Task: estimate the DFT (r2SCAN) result for rhombohedral Sc4Tl4Te7Se in No. 160 (remark: doubtful: it includes the strain energy of another functional's geometry).
Answer: ΔEf -1.11 eV per atom

Task: estimate the MS2 result for Ca8Pd in Fm-3m (remark: doubtful).
Answer: electronic DOS in a window of about ±0.2 eV centered on the Fermi energy 0.828 states/eV per atom

Q: What does DFT-PBEsol give for D022 NbAl3 ((110) plane strained biaxially by -2%)?
A: The atomic volume is 15.1 Å³/atom.

Experimentally, TeO2 (P41212) has a band gap of 3.69 eV (powder, 295 K, diffuse reflectance).
Q: What does hybrid DFT (HSE06) give for alpha-TeO2?
A: The calculated bandgap energy is 4.15 eV.

Task: estimate the DFT (LDA) result for thiourea (CH4N2S) in Pnma.
Answer: calculated bandgap energy 3.25 eV

Task: estimate the DFT-PBEsol result for tetragonal SnZrGe2O8 in No. 111 (remark: doubtful).
Answer: directionally averaged hole effective mass (harmonic mean) 2.451 m_0

When unstrained SiO2 (P3221) is measured, the volume is 12.55 Å³/atom (diffraction).
Task: estimate the DFT-PBEsol result for SiO2 in P6322 (-0.8% uniaxial strain along [0001]).
Answer: atomic volume 16.0 Å³/atom

Task: estimate the hybrid DFT (HSE06) result for monoclinic Ga4NP2As in No. 8 (-3% [001] uniaxial strain).
Answer: calculated bandgap energy 0.65 eV

Task: estimate the AK13 result for tetragonal Hg2Zn2SeTe3 in No. 115.
Answer: absorption edge at α = 10 μm⁻¹ 1.711 eV, reflectivity R(λ = 589 nm) 29.42 %, index of refraction n for 589 nm light 3.180, extinction coefficient at 589 nm 0.741, index of refraction n for 193 nm light 2.201 and extinction coefficient at 193 nm 1.804

Task: estimate the hybrid DFT (HSE06) result for triclinic Ag2CuGeSe2Te2 in No. 1.
Answer: calculated bandgap energy 0.00 eV

Task: estimate the DFT (r2SCAN) result for rhombohedral ZnAl4As4S in No. 160.
Answer: average electron effective mass 0.34 m_0

Task: estimate the PET-OMat-S (machine-learned potential) result for tetragonal Ti5Mo4Cu in No. 123.
Answer: c44 0.56 GPa and Poisson's ratio (Hill) 0.471

Task: estimate the hybrid DFT (HSE06) result for Ti2Mo3 in R-3m (on the lattice of V2Mo3).
Answer: electronic DOS in a window of about ±0.2 eV centered on the Fermi energy 0.653 states/eV per atom

Task: estimate the hybrid DFT (HSE06) result for orthorhombic Rh2NiCuAl4 in No. 38 (at 10 GPa).
Answer: atomic volume 12.2 Å³/atom

Q: What does PBEsol+D3(BJ) give for orthorhombic SnClF3 in No. 63 (at 4 GPa) (remark: without LO-TO splitting)?
A: The top zone-centre optical mode is 656 cm^-1.

Task: estimate the SCAN result for hexagonal W2MoSe6 in No. 187.
Answer: directionally averaged hole effective mass (harmonic mean) 0.992 m_0